DFT results

| Compound | Space group | System | measured | Method | Calculated smallest direct gap [eV] |
|---|---|---|---|---|---|
| ordered Mg0.5Zn0.5O | P3m1 | - | Mg0.5Zn0.5O (alloy, P63mc): band gap 4.5 eV (film) | MS2 | 1.745 |
| 24R-SiC | R3m | +3% biaxial strain in the (0001) plane | unstrained SiC (cubic, F-43m): smallest direct gap 6.0 eV (300 K) | optB88-vdW | 2.907 |
| MgH2TeO5 | C2/c | - | - | HSE03 | 3.994 |
| Ruddlesden-Popper distrontium titanate | I4/mmm | under 5 GPa | - | HSE06 | 3.644 |
| YSc2InN4 | Pmm2 | - | - | LDA | 0.678 |
| cubic barium zirconium oxide | Pm-3m | - | smallest direct gap 4.89 eV (cubic perovskite, UV-visible transmittance) | GW (G₀W₀@PBEsol) | 5.019 |
| ordered Sc0.5In0.5N | P-3m1 | - | - | LDA | 1.032 |
| CSiO4 | I41md | +2.4% uniaxial strain along [110] | - | HSE06@PBE | 7.000 |
| ordered Si0.5Ge0.5 | I-4m2 | - | - | HSE06@PBE | 1.141 |
| trihafnium tetranitride | I-43d | - | Hf3N4 (cubic (c-Hf3N4), I-43d): band gap 1.8 eV | GLLB-SC | 3.762 |
| Na2TiMoO6 | Pmm2 | - | - | LDA | 1.462 |
| cubic diamond (carbon) | - | under biaxial strain of +2.4% in the (001) plane | C (Fd-3m): smallest direct gap 7.06 eV (extrapolated to 0 K, by spectroscopic ellipsometry, on type IIa diamond, or 7.14 eV by another analysis of the spectra) | SCC-DFTB (tight binding) | 5.943 |
| indium(II) sulfide | R3m | keeping the InSe lattice | unstrained InS (Pnnm): smallest direct gap 2.45 eV (single crystal, 290 K, electroreflectance) | GLLB-SC | 1.170 |
| Zr2SnHfO8 (zirconium tin hafnium oxide) | I-42m | keeping the Zr2SnGeO8 lattice | - | HSE06 | 5.506 |
| Na2CuClBr2 | P3m1 | - | - | RPBE+D3 | 1.535 |
| indium trifluoride | R-3c | under 10 GPa | InF3 (R-3c) at ambient pressure: band gap 8.2 eV | HSE06@PBE | 6.526 |
| ZnSiN2 | R3m | - | - | PBE0@PBE | 2.748 |
| 3R-tungsten(IV) selenide | R3m | under 2 GPa | WSe2 (P63/mmc) at ambient pressure: smallest direct gap 1.69 eV (0 K, reflectance of the A exciton) | r2SCAN+rVV10 | 1.860 |
| ordered Sn0.5Si0.5O2 | Cmmm | under biaxial strain of +2.4% in the (001) plane | - | GW (G₀W₀@PBE) | 3.748 |
| B2NP | P-4m2 | - | - | PBEsol | 0.358 |
| ordered Ga0.75Al0.25N | P3m1 | under biaxial strain of +1% in the (0001) plane | Ga0.75Al0.25N (alloy, P63mc): band gap 3.95 eV (film, 106 nm, 300 K, spectroscopic ellipsometry) | GW (G₀W₀@PBEsol) | 3.697 |
| WO3 | Pm-3m | - | WO3 (P21/c): smallest direct gap 3.5 eV (direct optical gap, photoelectrochemical) | r2SCAN | 1.638 |
| La2CrO6 (lanthanum chromium oxide) | I-42m | - | La2CrO6 (C2/c): band gap 2.39 eV (powder, diffuse reflectance absorption edge) | PBEsol+U | 2.736 |
| Na3BiO4 | Cmmm | -1.6% biaxial strain in the (001) plane | unstrained Na3BiO4 (monoclinic, P2/c): band gap 2.61 eV (powder) | PBEsol | 0.963 |
| Al2ScInN4 (aluminum scandium indium nitride) | P2/m | +2.4% [001] uniaxial strain | - | GW (G₀W₀@PBEsol) | 3.029 |
| InBN2 | P3m1 | - | - | GW (G₀W₀@PBE) | 1.577 |
| ordered Cd0.5Mg0.5F2 | Cmmm | - | - | mBJ | 7.955 |
| cubic rubidium silicofluoride | - | [001] axis strained by +1%, remaining dimensions unchanged | - | HSE06 | 9.071 |
| RbNaLi2O2 (rubidium sodium lithium oxide) | Pmn21 | +2.4% [001] uniaxial strain | - | PBEsol | 1.588 |
| ordered ZnS0.8Se0.2 | R3m | - | - | PBE | 1.631 |
| nantokite (copper monochloride) | - | initial structure: zinc blende | band gap 3.35 eV (298 K, direct) | PBE+U | 1.691 |
| Y4Sb2Te3 | P-43m | - | - | r2SCANh | 0.457 |